Computed values

* monoclinic Y5CS5 [C2/m, No. 12]: r²SCAN+SOC DOS within ~0.4 eV of EF 0.200 states/eV per atom
* orthorhombic Ta6C5N [Amm2, No. 38]: r²SCAN DOS within ~0.4 eV of EF 0.435 states/eV per atom, mixing enthalpy with respect to P-62m TaN and P-62m TaC -23.66 meV/atom
* monoclinic lutetium pyrosilicate [P21/c, No. 14], neutral silicon vacancy, 44 atoms per supercell: WC net spin magnetization integrated over the cell 4 μ_B, maximum spin magnetic moment on a single atom 0.920 μ_B
* triclinic Te2O3F2 [P-1, No. 2]: HSE06+D3 unit cell dimension a 5.223 angstrom, lattice constant b 6.234 angstrom, unit-cell parameter c 6.985 angstrom, density 5.390 g cm⁻³, average nearest-neighbor distance ⟨dNN⟩ 1.902 angstrom, mean interlayer spacing ⟨d⟩ 6.465 angstrom; vs expt.: a = 5.153, b = 6.257, c = 6.888 Å (single crystal, single-crystal X-ray diffraction, on the paper's own axes)
* CsNaPbF6 [P312], neutral H interstitial, 27-atom cell: GGA-PBEsol net spin magnetization integrated over the cell 1 μ_B, maximum spin magnetic moment on a single atom 0.175 μ_B
* BaGa3Al [I4mm]: GGA-PBEsol (remark: without LO-TO splitting) maximum zone-center phonon frequency (no LO-TO splitting) 279 1/cm
* tetragonal iron disilicide [P4/mmm, No. 123], ruthenium substituting for iron, substituted fraction x = 1/8: GGA-PBEsol DOS within ~0.4 eV of EF 0.402 states/eV per atom
* SrCo4O8 [R-3m]: HSEsol maximum spin magnetic moment on a single atom 0.576 μ_B